First-principles data

crystal; symmetry; system; theory; remark; result; measured
RbCl; Pm-3m; (110) surface, 8.2 Å film; PBEsol; -; CBM depth below vacuum 1.2 eV; RbCl (Fm-3m): electron affinity = 0.5 eV (film, photoelectric yield with synchrotron radiation)
Hf4AlGe; I422; -; PBEsol; -; cell volume per atom 19 Å^3/atom; -
YPtBi; F4̄3m; (110) surface, 7.2 Å thick layer; r2SCAN; -; workfunction 3.7 eV; -
In₂GaAlO₆; P6̄m2; -; r²SCAN0; -; "computed largest energy gap near the Fermi level 4.359 eV; computed energy gap between occupied and unoccupied states 4.359 eV"; -
BiCuSeO; P4/nmm; (100) surface, 5.8 Å thick layer; vdW-DF-cx; -; computed band gap 0.0 eV; bulk BiCuSeO (ZrSiCuAs type, P4/nmm): band gap = 0.8 eV (approximate)
InS; R3m; sheet, 1 layer; PBE+D3(BJ); -; cleavage energy 0.3 J m⁻²; -
ZrO2; Pca21; (100) surface, 5.3 Å film; RPBE; doubtful: it includes the strain energy of another functional's geometry; surface formation energy 0.8 J m⁻²; ZrO2 (amorphous): mean surface energy = 0.7 J/m² (surface enthalpy, derived from experimental data)
In3Ga2Al3N8; Cm; -; vdW-DF; -; computed band gap 0.9 eV; -